Calculated properties

ordered InGa₀.₅Al₀.₅O₃ (R3, rhombohedral) by SevenNet-0+D3(BJ) (machine-learned potential) → elastic constant C44 66.03 GPa, Poisson's ratio (Hill average) 0.325, longitudinal speed of sound in a polycrystal 6.596 km/s, transverse speed of sound in a polycrystal 3.360 km/s, elastic Debye temperature 503.5 K
SrCoAsO2 (P4/mmm) by DFT (LDA) (remark: doubtful: it includes the strain energy of another functional's geometry) → energy of formation -1.0 eV per atom
Hf1 O4 V1 (Pc, monoclinic), +1.5% biaxial strain in the (010) plane, other dimensions held by DFT-PBEsol → net moment 0.2 μB per atom
Nb1 Te4 W1 (P6̄m2, hexagonal) by optB88-vdW → energy of formation -0.3 eV per atom
Ca2Ni3Si2 (Pmma) by DFT-PBE → volume 17 Å³ per atom
Ge1 Sb2 Se1 Te3 (Imm2, orthorhombic) by PET-OMat-S (machine-learned potential) (remark: without LO-TO splitting) → top optical phonon 208 cm⁻¹
marcasite FeS2 (Pnnm) by DFT-PBE → density 4.902 g/cm³, mean distance to the nearest neighbour 2.225 Å, lattice constant a 4.437 Å, lattice constant b 5.406 Å, lattice constant c 3.388 Å, mean distance from the S site to its 4 nearest neighbours 2.246 Å [measured: density 4.87 g/cm³ (orthorhombic), a = 4.447, b = 5.429, c = 3.385 Å (marcasite, single crystal, 160 K, Pnnm setting, single-crystal X-ray diffraction, on the paper's own axes)]
Nb1 Se8 Ti1 V2 (Cmm2, orthorhombic) by DFT-PBEsol → density 5.721 g/cm³, mean distance to the nearest neighbour 2.439 Å, lattice constant a 8.612 Å, lattice constant b 8.663 Å, lattice constant c 6.804 Å, mean distance from the Se site to its 3 nearest neighbours 2.488 Å
rock-salt calcium sulfide (Fm3̄m, cubic), -1% uniaxial strain along [001] by B3LYP (remark: doubtful: it includes the strain energy of another functional's geometry) → energy relative to the unstrained cell 2.018 meV/atom
Bi1 Sb3 Se3 Te3, two-dimensional structure by rSCAN → hole mass (harmonic mean over directions) 0.494 m_e
silicon dicarbide (P3̄m1, trigonal), -0.5% biaxial strain in the (0001) plane by non-SCC DFTB (tight binding) → lowest optical phonon at the zone centre (negative if imaginary) 226.6 cm⁻¹
Cd2 S3 Zn1 (I4̄m2, tetragonal), +2% uniaxial strain along [100] by HSE06@PBE → calculated band gap 2.2 eV
CsCl-type LaHg (Pm3̄m, cubic), -1.5% biaxial strain in the (001) plane by DFT (r2SCAN) → density 9.576 g/cm³, mean distance to the nearest neighbour 3.370 Å, shortest distance from La to its first shell of neighbours 3.370 Å, longest distance from La to its first shell of neighbours 3.370 Å, strain normal to the (001) plane 2.183 %
ZrIr2 (Fd-3m) by DFT (LDA) → calculated band gap 0.0 eV [measured: band gap 0 eV (Laves, a metal, no gap)]
Co1 Mo1 S2 Se2, two-dimensional structure, -1.5% uniaxial strain in its plane, at right angles to a shortest lattice vector by MACE-MPA-0 (machine-learned potential) → energy relative to the unstrained cell 2.168 meV/atom, uniaxial stress, positive in tension -1.475 N/m
CdHgO2 (P4/mmm) by HSE06+SOC → calculated band gap 0.0 eV
ordered SnGeTe₂.₂₅S₀.₇₅ (P1, triclinic), -1.5% uniaxial strain along [100] by DFT (LDA) → calculated smallest direct gap 0.339 eV
ScAlIn2O6 (R3), -1.2% biaxial strain in the (10-10) plane by B3LYP → calculated smallest direct gap 4.612 eV
C2 Nb1 Si1 (P3m1, trigonal) by DFT (r2SCAN) → density of states within about 0.2 eV of the Fermi level 0.210 states/eV per atom, shear modulus (Hill average) 83.87 GPa, Young's modulus (Hill average) 221.4 GPa, elastic constant C11 363.7 GPa, elastic constant C12 105.5 GPa, elastic constant C13 127.3 GPa
ordered In₀.₆Ga₀.₄As (R3m, rhombohedral), +0.8% biaxial strain in the (11-20) plane by PET-OMat-S (machine-learned potential) → energy relative to the unstrained cell 1.133 meV/atom, mean in-plane stress, positive in tension 0.829 GPa
ordered BaZr₀.₅Ti₀.₅O₃ (P4mm, tetragonal) by DFT-PBE → static permittivity 71
Hf1 N3 Ti1 Zr1 (P3m1, trigonal) by PET-OMat-S (machine-learned potential) → elastic constant C44 167.5 GPa, Poisson's ratio (Hill average) 0.254, longitudinal speed of sound in a polycrystal 6.991 km/s, transverse speed of sound in a polycrystal 4.015 km/s, elastic Debye temperature 593.8 K
Ge7 Ni7 Pd1 Si1 (Pm, monoclinic) by DFT-PBE → lattice constant a 5.380 Å, lattice constant b 3.510 Å, lattice constant c 11.79 Å, density 7.856 g/cm³, mean distance to the nearest neighbour 2.364 Å, β of the conventional cell 90.08 °
Cr2 I2 O1 Se1 (Pmm2, orthorhombic), on the lattice of Cr2OSI2 by rev-vdW-DF2 → density of states within about 0.2 eV of the Fermi level 0.145 states/eV per atom, spin polarisation near the Fermi level 99.91 %, largest spin moment on one atom 3.031 μB